{"compound": "In5GaP2As4", "space_group": "P4mm", "system": "at 3 GPa", "method": "WC", "density of states within about 0.4 eV of the Fermi level [states/eV per atom]": 0.468}
{"compound": "Te2SbAsCl2", "space_group": "Cm, No. 8", "method": "PET-MAD-S 1.6+D3(BJ) (machine-learned potential)", "lowest optical phonon at the zone centre (negative if imaginary) [cm⁻¹]": 24.32}
{"compound": "Zn3PbSSe3", "space_group": "Pmm2, No. 25", "system": "uniaxial [010] strain of +1.5%, laterally clamped", "method": "PBEsol", "mean electron mass [electron masses]": 0.28}
{"compound": "CdBaCs2As2", "space_group": "C2, No. 5", "method": "SevenNet-0 (machine-learned potential)", "volume [Å³ per atom]": 40.3}
{"compound": "PtMn3Fe2", "space_group": "P-3m1, No. 164", "system": "-3.6% equibiaxial strain in (0001), other strain components zero", "method": "LDA", "net moment [μB per atom]": 1.70}
{"compound": "monoclinic CBr4", "method": "rVV10", "lowest optical phonon at the zone centre (negative if imaginary) [cm⁻¹]": 13.93}
{"compound": "B11 AuTi", "space_group": "P4/nmm, No. 129", "system": "-3% (110) biaxial strain", "method": "PBEsol", "calculated band gap [eV]": 0.00}
{"compound": "Pt4MgCa2Ge3", "space_group": "P-4m2, No. 115", "system": "-3% (110) biaxial strain", "method": "PET-OMat-S (machine-learned potential)", "volume [Å³ per atom]": 19.2}
{"compound": "SnGeS3", "system": "nanosheet, +3% in-plane biaxial strain", "method": "PBEsol", "ionization potential [eV]": 5.66}
{"compound": "Cu2W3Ta", "space_group": "Cmmm, No. 65", "system": "-3% [010] uniaxial strain", "method": "HSE06", "volume [Å³ per atom]": 14.9}
{"compound": "CoRhCaP2", "space_group": "I-4m2, No. 119", "system": "under an applied pressure of 16 GPa", "method": "r2SCAN-L", "net moment [μB per atom]": 0.13}
{"compound": "PdCo2SiO4", "space_group": "Fmm2, No. 42", "system": "+3% (001) biaxial strain", "method": "MACE-MPA-0 (machine-learned potential)", "energy relative to the unstrained cell [meV/atom]": 7.180, "mean in-plane stress, positive in tension [GPa]": 2.645}
{"compound": "EuGe2-type BaSi2", "system": "-1.6% [11-20] uniaxial strain", "method": "vdW-DF-C09", "volume [Å³ per atom]": 24.9, "expt.": "unstrained BaSi2 (P-3m1): volume 25.20 Å³/atom (diffraction)"}
{"compound": "In3Sc4N7", "space_group": "I4/mmm, No. 139", "system": "-1% (001) biaxial strain", "method": "PBEsol", "mean electron mass [electron masses]": 0.27}
{"compound": "Pb3SnSe2Te2", "space_group": "P4mm", "method": "SCAN", "mean electron mass [electron masses]": 0.32}
{"compound": "AlBi2TiO6", "space_group": "R3, No. 146", "method": "rev-vdW-DF2+U", "remark": "doubtful: a missing or small moment may come from starting with too little spin, or none", "calculated band gap [eV]": 0.00}
{"compound": "Pt3Nb", "space_group": "I4/mmm, No. 139", "system": "-1.2% (001) biaxial strain", "method": "LDA", "mean Fermi velocity [10⁵ m/s]": 4.757}
{"compound": "Cd4Zn2Se3Te3", "space_group": "Cm, No. 8", "method": "HSE06", "energy of formation [eV per atom]": -0.68}
{"compound": "CrFe2Ru", "space_group": "I-4m2", "method": "PET-OMat-S (machine-learned potential)", "remark": "without LO-TO splitting", "top optical phonon [cm⁻¹]": 237}
{"compound": "WNb2VSe8", "space_group": "Pmm2, No. 25", "method": "rVV10", "remark": "without LO-TO splitting", "top optical phonon [cm⁻¹]": 300}
{"compound": "GaIr2Fe4Si", "space_group": "P-4m2, No. 115", "method": "HSE06", "density of states within about 0.2 eV of the Fermi level [states/eV per atom]": 0.251, "spin polarisation near the Fermi level [%]": 21.44, "largest spin moment on one atom [μB]": 3.381}
{"compound": "LaGeO2Br", "space_group": "I4mm, No. 107", "method": "PBEsol", "lowest optical phonon at the zone centre (negative if imaginary) [cm⁻¹]": -137.5}
{"compound": "Ti2Sc2O7", "space_group": "Fd-3m, No. 227", "system": "under an applied pressure of 4 GPa", "method": "HSE06+BSE", "refractive index at 589 nm with excitons": 2.422}
{"compound": "NaCaLuF6", "space_group": "P3", "method": "HSE06", "volume [Å³ per atom]": 12.1}
{"compound": "C3H5N9", "space_group": "P-1, No. 2", "system": "under an applied pressure of 4.5 GPa", "method": "PET-MAD-S 1.6+D3(BJ) (machine-learned potential)", "volume [Å³ per atom]": 8.1, "expt.": "C3H5N9 (P-1) at ambient pressure: volume 9.92 Å³/atom (150 K, diffraction)"}
{"compound": "SnHgCu2S2Te2", "space_group": "Fmm2, No. 42", "method": "HSE06", "remark": "doubtful", "calculated band gap [eV]": 0.31}
{"compound": "PdNiFe2", "space_group": "P4/mmm, No. 123", "method": "r2SCAN", "volume [Å³ per atom]": 12.5}
{"compound": "K4WO5", "space_group": "I4", "system": "+1% biaxial strain in the (110) plane", "method": "PET-OMat-S (machine-learned potential)", "volume [Å³ per atom]": 18.9}
{"compound": "SnMgF6", "space_group": "P312, No. 149", "method": "RPA@r2SCAN", "energy of formation [eV per atom]": -3.08}
{"compound": "Ga2Fe5Si", "space_group": "I4/mmm, No. 139", "system": "-1.5% (001) biaxial strain", "method": "r2SCAN", "net moment [μB per atom]": 1.15}
{"compound": "Cu5Co9", "space_group": "Amm2, No. 38", "method": "PBEsol", "lattice constant a [Å]": 4.018, "lattice constant b [Å]": 17.20, "lattice constant c [Å]": 4.336, "density [g/cm³]": 9.401, "mean distance to the nearest neighbour [Å]": 2.437, "shortest distance from Cu to its first shell of neighbours [Å]": 2.443}
{"compound": "In2YRbI6", "space_group": "R3, No. 146", "method": "r2SCANh", "calculated smallest direct gap [eV]": 3.419}